ordered HfSb0.5As0.25P0.25 (space group P-3m1, trigonal)
functional: PET-OMAD-S (machine-learned potential)
compression modulus: 120 GPa

V5Ga3 (100) (space group I-4m2, tetragonal), 5.5 Å film
functional: r2SCAN meta-GGA
surface energy: 2.39 J m⁻²

ordered GaTe0.625S0.375 (space group P3m1, trigonal), S-site Sb (site 2 of 3), 1 in 9
functional: r2SCAN+D3(BJ)
remark: doubtful
total magnetization of the cell: 0.125 μ_B
largest atomic spin magnetic moment: 0.035 μ_B

TaRh4Al5 (space group P4/mmm)
functional: GGA-PBEsol
N(E) within ~0.2 eV of EF: 0.315 states/eV per atom
GH: 104.4 GPa
modulus of elasticity (Hill average): 266.8 GPa
elastic modulus C11: 348.9 GPa
elastic modulus C12: 116.9 GPa
elastic modulus C13: 148.7 GPa

Ti2NbSn (space group P4/mmm, tetragonal), neutral Sn vacancy defect, 32-atom cell
functional: GGA-PBEsol
N(E) within ~0.4 eV of EF: 0.976 states/eV per atom

Ni3CuAl4 (space group Pmmm), Ge substituting for Al (next to 8 Ni), 1 in 16
functional: GGA-PBEsol
N(E) within ~0.4 eV of EF: 0.330 states/eV per atom

YCuSTe (100) (space group P21/c, monoclinic), 12.4 Å film
functional: vdW-DF
electron affinity χ: 3.48 eV

AgAl8 (space group I4/mmm, tetragonal)
functional: TM
N(E) within ~0.2 eV of EF: 0.332 states/eV per atom

PbTl2OsO6 (space group R-3, rhombohedral), Tl-site Zn, 1 in 6
functional: GGA-PBEsol
remark: doubtful
atomic volume change ΔΩ/Ω0: -2.343 %

Nb2Pd (space group Fmmm), (100) surface, 5.4 Å film
functional: HSE06 hybrid DFT
work function: 3.81 eV

RbInS2 (space group R-3m, rhombohedral)
functional: HSE06 hybrid DFT
volume: 25.3 Å³/atom
experimental value: RbInS2 (C2/c): volume = 29.33 Å³/atom (diffraction)

TaAu5 (10-10) (space group P-62m, hexagonal), 4.3 Å film
functional: r2SCAN meta-GGA
N(E) within ~0.2 eV of EF: 1.039 states/eV per atom

Pt9AuCu2 (space group P4/mmm), neutral Pt vacancy (site 2 of 4), 48-atom cell, from the pure elements
functional: r2SCAN meta-GGA
E_f: 1.53 eV

Si2GeSn (space group R-3m), B substituting for Si (next to 3 Ge and 1 Sn), 1 in 16
functional: MACE-MPA-0 (machine-learned potential)
substitution energy E_sub: 1.47 eV

ordered LaP0.2Sb0.8 (space group I4/mmm, tetragonal), neutral interstitial Sb, 30-atom cell
functional: MVS
N(E) within ~0.4 eV of EF: 0.257 states/eV per atom

Ac3O4I (space group P4/mmm, tetragonal), I-site Te, 1 in 4
functional: HSE12
theoretical widest gap in the density of states around EF: 3.453 eV
theoretical energy separation between the highest filled and lowest empty states: 0.000 eV
total magnetization of the cell: 1 μ_B
largest atomic spin magnetic moment: 0.720 μ_B